{"compound": "K2Ca2Ge2O7", "space_group": "P-31m", "method": "HSE06 hybrid DFT", "theoretical band gap [eV]": 5.62}
{"compound": "ordered ZnTe0.8S0.2", "space_group": "Imm2", "method": "HSE06 hybrid DFT", "theoretical band gap [eV]": 1.97}
{"compound": "CuGaSiSe4", "space_group": "I-4", "method": "HSE06 hybrid DFT", "theoretical band gap [eV]": 2.60}
{"compound": "Zn3Al2S6", "space_group": "C2", "method": "HSE06 hybrid DFT", "theoretical band gap [eV]": 3.86}
{"compound": "AgBiOSe", "space_group": "P4/nmm", "method": "HSE06 hybrid DFT", "theoretical band gap [eV]": 1.13, "lab value": "band gap 0.96 eV (powder, optical characterization)"}
{"compound": "GdCu4Ga", "space_group": "Cmmm", "method": "r2SCAN meta-GGA", "theoretical band gap [eV]": 0.00}
{"compound": "Mg2NbN3", "space_group": "C2/m", "method": "HSE06 hybrid DFT", "theoretical band gap [eV]": 1.84}
{"compound": "Mg3AsN", "space_group": "I4/mcm", "method": "HSE06 hybrid DFT", "theoretical band gap [eV]": 2.24}
{"compound": "SrBiO3", "space_group": "P2_1/c", "method": "G0W0 with spin-orbit coupling", "theoretical band gap [eV]": 1.20}
{"compound": "BeSiP2", "space_group": "I-42d", "method": "DD-r2SCANH", "theoretical band gap [eV]": 2.00}
{"compound": "La6ZrO12", "space_group": "R-3", "method": "r2SCAN meta-GGA", "theoretical band gap [eV]": 0.00}
{"compound": "fergusonite LaNbO4", "space_group": "C2/c", "method": "r2SCANh", "theoretical band gap [eV]": 5.19, "lab value": "band gap 4.35 eV (monoclinic fergusonite, powder, UV-vis diffuse reflectance)"}
{"compound": "Cu2InAlSe2S2", "space_group": "C2", "method": "HSE06 hybrid DFT", "theoretical band gap [eV]": 1.79}
{"compound": "Y3Ga5O12", "space_group": "Ia-3d", "method": "G0W0 with spin-orbit coupling", "theoretical band gap [eV]": 6.03, "lab value": "band gap 6.6 eV (garnet, 298 K)"}
{"compound": "keatite (SiO2)", "space_group": "P43212", "method": "HSE06 hybrid DFT", "theoretical band gap [eV]": 7.60, "lab value": "SiO2 (amorphous, fused silica): band gap 9.0 eV (298 K)"}
{"compound": "SnSiO3", "space_group": "P2/c", "method": "HSE06 hybrid DFT", "theoretical band gap [eV]": 3.39}
{"compound": "SrCaSi", "space_group": "P-62m", "method": "HSE06 hybrid DFT", "theoretical band gap [eV]": 0.24}
{"compound": "rock-salt SrO", "space_group": "Fm-3m", "system": "start: r²SCAN", "method": "GW (G0W0@r2SCAN)", "theoretical band gap [eV]": 5.62, "lab value": "band gap 6.1 eV (rocksalt, powder, O K-edge XES and XAS)"}
{"compound": "Au2Ga3", "space_group": "P-3m1", "method": "r2SCAN+rVV10", "theoretical band gap [eV]": 0.00}
{"compound": "Mg2In2S5", "space_group": "P-3m1", "method": "evGW0", "theoretical band gap [eV]": 2.89}
{"compound": "MgBe2Te3", "space_group": "Cc", "method": "r2SCANh", "theoretical band gap [eV]": 2.93}
{"compound": "Ca2La", "space_group": "Cmcm", "method": "r2SCAN meta-GGA", "theoretical band gap [eV]": 0.00}
{"compound": "Ag2In2Te3Se", "space_group": "C2", "method": "r2SCAN+rVV10", "theoretical band gap [eV]": 0.49}
{"compound": "Mn2Ti3O8", "space_group": "C2/m", "method": "r2SCAN+U", "theoretical band gap [eV]": 2.06}
{"compound": "HfO2", "space_group": "Pca21", "method": "PBE0", "theoretical band gap [eV]": 6.85, "lab value": "HfO2 (monoclinic, P21/c): band gap 5.7 eV"}
{"compound": "PrMg5", "space_group": "P6/mmm", "method": "r2SCAN meta-GGA", "remark": "4f levels left out", "theoretical band gap [eV]": 0.00}
{"compound": "MgZn2Se3", "space_group": "Imm2", "method": "DD-RSH-CAM with spin-orbit coupling", "theoretical band gap [eV]": 3.41}
{"compound": "CsHg2I5", "space_group": "P2_1/m", "method": "G0W0 with spin-orbit coupling", "theoretical band gap [eV]": 2.80}
{"compound": "ErInO3", "space_group": "P6_3cm", "method": "HSE06 hybrid DFT", "remark": "4f levels left out", "theoretical band gap [eV]": 3.51}
{"compound": "LiBi4Nb3O14", "space_group": "C2/c", "method": "HSE06 hybrid DFT", "theoretical band gap [eV]": 3.90, "lab value": "band gap 3.0 eV (UV-visible spectra)"}
{"compound": "ZrMn2", "space_group": "P6_3/mmc", "method": "r2SCAN meta-GGA", "theoretical band gap [eV]": 0.00}
{"compound": "Zn3Mo2O9", "space_group": "P21/m", "method": "DD-r2SCANH with spin-orbit coupling", "theoretical band gap [eV]": 5.85}